* magnesium aluminum boride (MgAl3B8) (Pmmm, orthorhombic), +1.2% biaxial strain in the (001) plane: DFT-r2SCAN density of states within about 0.4 eV of the Fermi level 0.098 states/eV per atom, energy relative to the unstrained cell 3.915 meV/atom, mean in-plane stress, positive in tension 5.792 GPa
* CuCdVF6 (P-31c): PBE+U energy of formation -2.49 eV/atom
* Sr2VSO6 (P-1): DFT-r2SCAN net moment 0.00 μB/atom
* fluorite-type silica (Fm-3m, cubic), at 8 GPa: non-SCC DFTB (tight binding) enthalpy relative to the Pa-3 structure 1087 meV/atom
* Ni2SO (P4/mmm, tetragonal): DFT-PBEsol (remark: doubtful) lattice constant a 3.137 Å, lattice constant c 4.374 Å, density 6.382 g/cm³, mean distance to the nearest neighbour 2.187 Å
* NaVSe2O8 (C2/m, monoclinic): PBE+U lattice constant a 8.555 Å, lattice constant b 5.505 Å, lattice constant c 7.364 Å, β of the conventional cell 90.50 °
* Co-Ni compound CoNi (P4/nmm, tetragonal): DFT-PBEsol net moment 1.10 μB/atom; vs expt.: CoNi (alloy, Fm-3m): saturation moment per atom = 1.235 μB (magnetic induction)
* Al3GaSb2As2 (Cmm2, orthorhombic), +3.6% biaxial strain in the (001) plane, other dimensions held: SCAN (remark: doubtful) mean electron mass 0.12 m_e